Cs2SnI6 (Fm-3m) by LDA -> cell volume per atom 40 Å^3/atom; vs measured: volume = 43.67 Å³/atom (293 K, diffraction)
SrMgCl$_4$ (Cmc2$_1$, orthorhombic) by r2SCAN+D4 -> average high-frequency dielectric constant 2.781, n$_{avg}$ (long-wavelength limit, mean over directions) 1.668